Calculated properties

| Crystal | Space group | Method | Formation enthalpy [eV atom⁻¹] | measured |
|---|---|---|---|---|
| cesium cadmium bromide | Pnma, #62 | HSEsol | -1.41 | CsCdBr3 (P63/mmc): formation enthalpy = -743 kJ/mol (powder, 298.1 K, solution calorimetry) |
| Cr1 H4 Li2 | Pbam, #55 | DFT-r2SCAN | -0.27 | - |
| Na2 O12 P4 Sr1 | C2, #5 | DFT-PBEsol | -2.41 | - |
| Ag3 As2 K3 | I-43m, #217 | DFT-r2SCAN | -0.25 | - |